PBEsol predicts that rock-salt TiC in Fm3̄m, #225 (+1.5% strain applied along the [110] axis) has a volume of 10.0 Å³ per atom. As measured, unstrained TiC (Fm-3m) has a volume of 10.13 Å³/atom (diffraction).
r²SCAN+D3(BJ) predicts that SrPtTeO6 in P312 (-3% biaxial strain in the (0001) plane) (remark: without LO-TO splitting) has a top optical phonon of 697 cm⁻¹.